crystal & symmetry & case & experimental value & functional & result \\
\hline
Pb5SnS3Te3 & P3m1 & - & - & r2SCANh & computed direct gap E$_g$,dir 0.957 eV; median optical excitation energy 2.823 eV \\
C6H10Cl4N4Sn & P-1 & - & - & HSE06+D3 & computed direct gap E$_g$,dir 2.572 eV \\
Si$_5$Sn & R32, no. 155 & constrained to the GeSi$_5$ lattice & - & DFT-HSE06 & computed direct gap E$_g$,dir 1.446 eV \\
C$_{14}$H$_{10}$N$_4$O$_4$ & P$\bar{1}$, no. 2 & - & - & HSE06+D3(BJ) & computed direct gap E$_g$,dir 4.214 eV \\
MgPb4SSe4 & I4/m & at 6 GPa & - & DFT-HSE06 & computed direct gap E$_g$,dir 1.250 eV; reciprocal of the direction-averaged inverse hole effective mass 0.173 m_0 \\
BaS$_3$Sn & Cmcm, no. 63 & - & - & HLE17 & computed direct gap E$_g$,dir 0.292 eV \\
powellite (calcium molybdate) & - & - & band gap = 3.87 eV (powder, optical band gap) & DFT-HSE06 & computed direct gap E$_g$,dir 4.676 eV \\
C$_8$H$_4$Br$_2$O$_2$ & C2/c, no. 15 & - & - & DFT (LDA) & computed direct gap E$_g$,dir 3.389 eV \\
Al$_3$GaOs$_2$ & C2, no. 5 & - & - & TPSS & computed direct gap E$_g$,dir 0.968 eV \\
CsCu$_2$H$_4$Rb & F$\bar{4}$3m, no. 216 & - & - & SCAN & computed direct gap E$_g$,dir 2.061 eV \\
carbon disulfide & P4$_2$/mnm, no. 136 & - & - & GW (G0W0 from HSE06) & computed direct gap E$_g$,dir 5.745 eV \\
Ag4SF2 & I4/mmm & - & - & revPBE0 & computed direct gap E$_g$,dir 4.282 eV \\